Calculated properties

Q: What does r²SCAN+U give for Ni5Al2O8 (space group Immm, no. 71) (remark: the magnetic order is undecided)?
A: The maximum local magnetic moment is 1.73 Bohr magnetons, the saturation magnetization is 0.17 T and the E(lowest non-FM order) − E(FM) is -93 meV per magnetic atom.

Q: What does r²SCAN+rVV10 give for KSr2Ta4Ru8Sn4 (space group P4/mmm, no. 123)?
A: The maximum local magnetic moment is 0.08 Bohr magnetons, the saturation magnetization is 0.02 T and the absolute DOS spin polarization at EF is 51 %.

Task: estimate the r²SCAN+U result for Y11GeW12O48 (space group P1, no. 1) (remark: the magnetic order is undecided).
Answer: maximum local magnetic moment 0.81 Bohr magnetons, saturation magnetization 0.01 T and E(lowest non-FM order) − E(FM) -1 meV per magnetic atom

Q: What does DFT-r2SCAN give for Gd2GaHf3N3 (space group Cmcm)?
A: The maximum local magnetic moment is 6.95 Bohr magnetons, the saturation magnetization is 0.00 T, the absolute DOS spin polarization at EF is 0.00 % and the E(lowest non-FM order) − E(FM) is -16 meV per magnetic atom.

Q: What does DFT-r2SCAN give for Mn6Fe4Ge5Si (space group Amm2, no. 38)?
A: The maximum local magnetic moment is 3.43 Bohr magnetons, the saturation magnetization is 1.56 T, the absolute DOS spin polarization at EF is 46 % and the E(lowest non-FM order) − E(FM) is 30 meV per magnetic atom.

Task: estimate the r²SCAN+U result for NiHf(BO3)2 (space group C2/c, no. 15).
Answer: maximum local magnetic moment 1.70 Bohr magnetons, saturation magnetization 0.00 T and E(lowest non-FM order) − E(FM) -4 meV per magnetic atom

Task: estimate the r²SCAN+rVV10 result for NiHfF7 (space group P212121, no. 19) (remark: the magnetic order is undecided).
Answer: maximum local magnetic moment 2.18 Bohr magnetons, saturation magnetization 0.33 T and E(lowest non-FM order) − E(FM) 0.0 meV per magnetic atom

Q: What does DFT-r2SCAN give for MnFeAs (space group F-43m)?
A: The maximum local magnetic moment is 3.52 Bohr magnetons, the saturation magnetization is 0.53 T and the absolute DOS spin polarization at EF is 99 %.
In the lab, MnFeAs (P4/nmm) shows an ordered moment of 3.6 μB (for Mn, neutron diffraction).

Task: estimate the r²SCAN+U result for ZnFe7Si4O16 (space group Pc, no. 7).
Answer: maximum local magnetic moment 3.49 Bohr magnetons, saturation magnetization 0.00 T and E(lowest non-FM order) − E(FM) -12 meV per magnetic atom

Task: estimate the r²SCANh result for Be15NiSe16 (space group C2/m).
Answer: maximum local magnetic moment 1.38 Bohr magnetons and saturation magnetization 0.00 T

Task: estimate the DFT-r2SCAN result for CoNiBeSi (space group F-43m, no. 216).
Answer: maximum local magnetic moment 0.98 Bohr magnetons, saturation magnetization 0.37 T, absolute DOS spin polarization at EF 44 % and E(lowest non-FM order) − E(FM) 67 meV per magnetic atom

Q: What does r²SCAN+U give for Ni6PtO8 (space group Fm-3m, no. 225)?
A: The maximum local magnetic moment is 1.67 Bohr magnetons, the saturation magnetization is 0.00 T and the E(lowest non-FM order) − E(FM) is -97.4 meV per magnetic atom.

Q: What does DFT-r2SCAN give for V3Mn5Si16 (space group C2/m, no. 12) (remark: the magnetic order is undecided)?
A: The maximum local magnetic moment is 1.31 Bohr magnetons, the saturation magnetization is 0.08 T, the absolute DOS spin polarization at EF is 78 % and the E(lowest non-FM order) − E(FM) is 1 meV per magnetic atom.

Q: What does DFT-r2SCAN give for Nb2MnFeSi2 (space group P21/m, no. 11)?
A: The maximum local magnetic moment is 2.50 Bohr magnetons, the saturation magnetization is 0.00 T, the absolute DOS spin polarization at EF is 13 % and the E(lowest non-FM order) − E(FM) is -38 meV per magnetic atom.

Task: estimate the DFT-r2SCAN result for CrV2MoN5 (space group P63mc, no. 186).
Answer: maximum local magnetic moment 1.37 Bohr magnetons, saturation magnetization 0.00 T, absolute DOS spin polarization at EF 0.00 % and E(lowest non-FM order) − E(FM) -65.2 meV per magnetic atom

Q: What does r²SCAN+U give for Sr3V5O12 (space group Ia-3d)?
A: The maximum local magnetic moment is 1.62 Bohr magnetons, the saturation magnetization is 0.32 T and the E(lowest non-FM order) − E(FM) is 19 meV per magnetic atom.

Q: What does DFT-r2SCAN give for NaLiLa4Co2O12 (space group P-1, no. 2)?
A: The maximum local magnetic moment is 1.42 Bohr magnetons, the saturation magnetization is 0.20 T and the E(lowest non-FM order) − E(FM) is 2 meV per magnetic atom.

Task: estimate the r²SCAN+D4 result for Lu2YC (space group R-3m, no. 166) (remark: the magnetic order is undecided).
Answer: maximum local magnetic moment 0.42 Bohr magnetons, saturation magnetization 0.09 T, absolute DOS spin polarization at EF 10 % and E(lowest non-FM order) − E(FM) 0.0 meV per magnetic atom

Task: estimate the r²SCAN+rVV10 result for Ni2SnSe2 (space group I4/mmm, no. 139).
Answer: maximum local magnetic moment 0.52 Bohr magnetons, saturation magnetization 0.14 T, absolute DOS spin polarization at EF 19 % and E(lowest non-FM order) − E(FM) 13 meV per magnetic atom

Task: estimate the r²SCAN+U result for Sr18Co12O35 (space group P1, no. 1) (remark: the magnetic order is undecided).
Answer: maximum local magnetic moment 2.79 Bohr magnetons, saturation magnetization 0.00 T and E(lowest non-FM order) − E(FM) -131 meV per magnetic atom

Q: What does DFT-r2SCAN give for Ti21Mo7N30 (space group P-31m, no. 162) (remark: the magnetic order is undecided)?
A: The maximum local magnetic moment is 0.59 Bohr magnetons, the saturation magnetization is 0.02 T, the absolute DOS spin polarization at EF is 8 % and the E(lowest non-FM order) − E(FM) is 0.0 meV per magnetic atom.

Q: What does DFT-r2SCAN give for Ca4IrO6 (space group R-3c, no. 167) (remark: the magnetic order is undecided)?
A: The maximum local magnetic moment is 0.46 Bohr magnetons, the saturation magnetization is 0.08 T, the absolute DOS spin polarization at EF is 100 % and the E(lowest non-FM order) − E(FM) is 3 meV per magnetic atom.
In experiments on Ca4IrO6 (R-3c), the ordered moment is 0.42 μB (for Ir, taking the moments' arrangement from a calculation, at 4 K, by neutron diffraction, on a powder).

Q: What does r²SCAN+U+rVV10 give for TlFe(CO3)(SeO3) (space group R-3, no. 148)?
A: The maximum local magnetic moment is 3.97 Bohr magnetons, the saturation magnetization is 0.00 T and the E(lowest non-FM order) − E(FM) is -21 meV per magnetic atom.

Task: estimate the DFT-r2SCAN result for ScCoNi (space group Imma, no. 74).
Answer: maximum local magnetic moment 1.44 Bohr magnetons, saturation magnetization 0.31 T, absolute DOS spin polarization at EF 44 % and E(lowest non-FM order) − E(FM) 16 meV per magnetic atom